CdI2-type magnesium dichloride, two-dimensional crystal, number of layers: 3; PBE0@PBE; E$_{vac}$ − E$_{CBM}$ 1.57 eV
rutile titania (P4$_{2}$/mnm, No. 136), $\mathrm{N_{O}}$ center, doped at 1 in 16, biaxially strained by -1.2% in the (001) plane; DFT-r2SCAN; net μ$_{spin}$ per cell 1 μ_B; largest atomic spin magnetic moment 0.539 μ_B
triclinic Si$_{9}$Ge$_{3}$N$_{16}$ (P1, No. 1); DFT (LDA); computed largest spacing between adjacent energy levels near the Fermi level 3.984 eV; computed energy gap between occupied and unoccupied states 3.984 eV
Ga4AlAs5 (Cm), (010) surface, 4.0 Å film; DFT (LDA); E$_{vac}$ − E$_{VBM}$ 5.50 eV
orthorhombic IrTiSi$_{2}$ (Pmc2$_{1}$, No. 26); DFT-r2SCAN; unit-cell parameter a 3.835 Å; lattice constant b 4.639 Å; c-axis lattice parameter 6.358 Å; mass density 8.697 g/cc; mean nearest-neighbor separation 2.393 Å; shortest interatomic distance d$_{min}$ 2.385 Å
hexagonal molybdenum phosphide(11$\bar{2}$0) (P$\bar{6}$m2, No. 187), thickness t = 4.8 Å; DFT-PBE; mean density of states in a window of roughly ±0.2 eV centred on E$_{F}$ 0.397 states/eV per atom
CaF2-type nickel disilicide(111), thickness t = 6.2 Å; DFT-PBEsol; mean density of states in a window of roughly ±0.2 eV centred on E$_{F}$ 0.427 states/eV per atom
ilmenite-type zinc metagermanate (R$\bar{3}$, No. 148); DFT (LDA); computed E$_{gap}$ 2.27 eV
cubic TiZrSrBaO$_{6}$ (F$\bar{4}$3m, No. 216); rSCAN; harmonic mean of the directional hole effective masses 1.234 m₀
rock-salt scandium phosphide; DFT-PBE; unit-cell parameter a 5.313 Å; mass density 3.363 g/cc; mean nearest-neighbor separation 2.657 Å; shortest interatomic distance d$_{min}$ 2.657 Å [observed: a = 5.312 Å (X-ray diffraction), density = 3.28 g/cm³ (X-ray)]
Pb2SeSO6, sheet; MACE-MPA-0 (machine-learned potential) (remark: doubtful: the cell and its end members may not have kept one structure); E$_{mix}$ (reference: PbSeO$_{3}$ and PbSO$_{3}$ sheets of the same type) 1.759 meV/atom
SiGe (Cm), (010) surface, 3.9 Å film, hydrogen-capped; DFT-PBEsol; centre-to-centre vertical distance between the film's highest and lowest atoms other than hydrogen 1.942 Å; closest contact distance among atoms other than hydrogen 2.340 Å
alpha-chromium metal(001), thickness t = 12.7 Å; DFT-r2SCAN (remark: doubtful); mean density of states in a window of roughly ±0.2 eV centred on E$_{F}$ 0.305 states/eV per atom; spin polarisation in the vicinity of the Fermi level 32.12 %; largest atomic spin magnetic moment 3.055 μ_B
Ta2Nb2BC (P-3m1); DFT (LDA); computed E$_{gap}$ 0.00 eV
trigonal SnHfSSe$_{3}$ (P3m1, No. 156), neutral $\mathrm{Va_{Se}}$ center (site 2 of 3), 24-atom supercell, referenced to the pure elements; r2SCAN+D3(BJ); E$_{f}$ 1.73 eV
trigonal SnSi$_{5}$C$_{6}$ (P3m1, No. 156), $\mathrm{Sb_{Sn}}$ center, 1 in every 4 substituted; PBEsol+D3; computed largest spacing between adjacent energy levels near the Fermi level 1.251 eV; computed energy gap between occupied and unoccupied states 0.000 eV